DFT (PBEsol) run on Mg₂ZnO₃ [I4/mmm, #139] finished: electron effective mass = 0.29 m_0
r2SCAN meta-GGA run on TaNb5P6 [Amm2], -2% biaxial strain in the (100) plane finished: V/N = 15.5 A^3/atom
SevenNet-l3i5 (machine-learned potential) run on MgAl₂GeO₆ [R3, #146] finished: Voigt–Reuss–Hill shear modulus = 114.7 GPa, Young's modulus (Voigt–Reuss–Hill average) = 288.0 GPa, elastic stiffness constant C11 = 370.7 GPa, elastic stiffness constant C12 = 137.4 GPa, elastic stiffness constant C13 = 96.74 GPa, elastic stiffness constant C33 = 364.9 GPa
M11-L run on IrB [Cmcm], -1.5% biaxial strain in the (010) plane finished: D(E) averaged from about 0.2 eV below to about 0.2 eV above EF = 0.130 states/eV per atom
MS2 run on rosiaite-type lead metaantimonate, at a pressure of 7.5 GPa finished: V/N = 13.6 A^3/atom [lab value: PbSb2O6 (P-31m) at ambient pressure: volume = 14.54 Å³/atom (diffraction)]
mBEEF run on LaAsS [Pnma, #62] finished: V/N = 23.8 A^3/atom
PET-MAD-S 1.6 (machine-learned potential) run on Al₅As₂Sb₃ [R3m, #160] finished: formation enthalpy = -0.36 eV atom⁻¹
MACE-MPA-0 (machine-learned potential) run on Y4Rh3Pt [P4/mmm] finished: formation enthalpy = -0.94 eV atom⁻¹